Computed values

## Hf3TiSe7Te (P3m1)
TM results
DOS near E$_F$ (about ±0.4 eV): 0.216 states/eV per atom

## trigonal Mg$_2$S$_2$SnTe (P3m1, no. 156)
TASK results
m$_h$* (harmonic average over directions): 0.600 mₑ

## 1T-GeS$_2$
RPA@r²SCAN results
formation energy: -0.39 eV per atom
measured: GeS2 (P21/c): formation enthalpy = -125 kJ/mol (at 298 K, by fluorine bomb calorimetry)

## orthorhombic As$_2$B$_3$InN$_2$ (Pmm2, no. 25)
rev-vdW-DF2 results
remark: doubtful: the gap is so narrow that the bands may be inverted
m$_e$*: 0.08 mₑ

## orthorhombic Mo$_3$Te$_8$W (Imm2, no. 44), -0.75% equibiaxial strain in (010)
rev-vdW-DF2 results
calculated electronic band gap: 0.72 eV

## rhombohedral O$_8$Zr$_5$ (R$\bar{3}$m, no. 166)
MACE-MPA-0 (machine-learned potential) results
remark: doubtful: it relaxed to a cell whose proportions differ from the given one's by over 8%; without LO-TO splitting
highest-frequency Γ mode without LO–TO splitting: 490 cm-1

## BaSrPbF6 (Imm2), +1% uniaxial strain along [100]
HSE06 results
distance from Sr to its farthest first-shell neighbor: 2.578 Å
⟨ε$_⊥$⟩: -0.308 %

## rhombohedral O$_3$SnTi (R$\bar{3}$c, no. 167)
PBEsol results
V/N: 11.8 Å^3/atom

## Ba2Cu6In (P-3m1)
r²SCAN results
R(589 nm): 62.48 %
optical constant n at 589 nm: 2.137
589 nm extinction coefficient: 3.597
optical constant n at 193 nm: 1.019
193 nm extinction coefficient: 1.401

## monoclinic Al$_2$CoSr (P2$_1$/m, no. 11)
OFR2 results
remark: doubtful: it includes the strain energy of another functional's geometry
formation energy: -0.30 eV per atom

## tetragonal Ga$_3$Np (P4/mmm, no. 123), +1.5% [110] uniaxial strain
r²SCAN results
remark: not the ground state
DOS near E$_F$ (about ±0.4 eV): 0.595 states/eV per atom
maximum spin magnetic moment on a single atom: 3.598 Bohr magnetons
measured: unstrained Ga3Np (Pm-3m): ordered moment = 1.56 μB (polycrystal, for Np, 237Np Mössbauer hyperfine field)

## trigonal F$_6$KMnV (P312, no. 149)
HLE16 results
maximum spin magnetic moment on a single atom: 4.734 Bohr magnetons

## monoclinic Cd$_2$Ge$_3$O$_8$ (C2/m, no. 12)
RS-DDH results
calculated electronic band gap: 4.14 eV

## monoclinic CaFS (C2/m, no. 12)
HSE06 results
mean distance between the S site and its first-shell neighbors: 2.064 Å

## rhombohedral Al$_4$Fe$_2$Mn (R$\bar{3}$m, no. 166), at 15 gigapascals
LDA results
remark: doubtful
net magnetic moment μ: 0.00 μB/atom

## rhombohedral Br$_3$Ge (R$\bar{3}$, no. 148)
DD-RSH-CAM results
calculated electronic band gap: 5.50 eV